compound	space group	system	theory	remark	electron effective mass [m0]	lab value
In2Ga3P4Sb	Cm, no. 8	at the lattice parameters of In2Al3P4Sb	r²SCAN	-	0.08	-
InAlN2	P-4m2	at 2 GPa	GLLB-SC	-	0.20	-
ordered Ti0.5Zr0.5O2	C2/m, no. 12	-	mBJ	doubtful	2.14	-
C13H10N4Te5	C2, no. 5	under biaxial strain of +1.5% in the (010) plane	r2SCAN+D3(BJ)	doubtful	4.83	-
Ga2AlSb2As	C2221	-	GGA-PBEsol	-	0.03	-
MgGa2GeO6	R3	on the lattice of MgGa2SnO6	GGA-PBEsol	-	0.23	-
NaAgCrO4	I-4, no. 82	-	vdW-DF-C09	-	1.24	-
Mg2Cd2Zn3S7	Cm	-	GGA-PBEsol	-	0.18	-
RbGeCl3	R-3	-	mBEEF	-	0.99	-
Zn2Cd2S2SeTe	Amm2, no. 38	-	mBJ	-	0.21	-
BaIn2B2O7	Cmcm, no. 63	at the lattice parameters of BaGa2B2O7	r²SCAN	-	0.44	-
SnSbF5	P1, no. 1	-	rev-vdW-DF2	doubtful	1.41	-
beta-Li3TaO4	-	-	r²SCAN	doubtful: the cell isn't fully relaxed	1.61	-
CaMg5Se6	C2/m, no. 12	(100) biaxial strain, ε_∥ = +1.6%, ε_⊥ = 0	r2SCAN-L	-	0.37	-
Ga3BP4	I-42m, no. 121	at 12 GPa	PBEsol+D3(BJ)	-	0.32	-
1T-PtS2	-	under biaxial strain of +2% in the (10-10) plane	LMBJ	-	0.41	-
C5H5BrClN	Pca21, no. 29	at 2 GPa	HLE16	-	5.17	-
GeTiO3	P4mm	at 16 GPa	SCAN	doubtful	0.97	-
Mg2ZnHg4Te7	R3m, no. 160	-	r²SCAN	doubtful: the gap is so narrow that the bands may be inverted	0.03	-
K6Fe2O5	Cm, no. 8	+1.6% uniaxial deformation along [001], cell otherwise fixed	GGA-PBEsol	doubtful	1.29	-
Cd3Zn2Te4Se	Cm	-	HSE	-	0.11	-
La2GeBr2	R-3m, no. 166	-	r2SCAN+D3(BJ)	-	0.44	-
Ga6Al2Se5S3	P3m1, no. 156	(0001) biaxial strain, ε_∥ = +3%, ε_⊥ = 0	HSE06+D3	doubtful	0.20	-
Rb2TeO2F4	I4/m	-	mBJ	-	2.36	-
tetragonal PbTiO3	P4mm, no. 99	shear strain of +1.5% between the [110] and [001] directions	r2SCAN+SOC	doubtful	1.04	-
Ca6SO2Cl6	P-31m	-	r2SCAN+D3(BJ)	-	0.83	-
C5FeO5	C2/c, no. 15	at 1 GPa	LAK	-	3.31	-
SrCaTi4O10	P1, no. 1	under biaxial strain of -1% in the (100) plane	WC	-	1.20	-
LaGdGeN2O2	P3m1, no. 156	-	GGA-PBEsol	-	0.57	-
Pb3S2Te	C2/c, no. 15	-	r²SCAN	doubtful	0.17	-
SO2	Aea2	-	rev-vdW-DF2	-	2.51	-
Bi2O2Se	I4/mmm, no. 139	+0.75% strain applied along the [100] axis	DFT-LDA	doubtful: the gap is so narrow that the bands may be inverted	0.15	unstrained Bi2O2Se (I4/mmm): electron mass = 0.37 m_e (along c)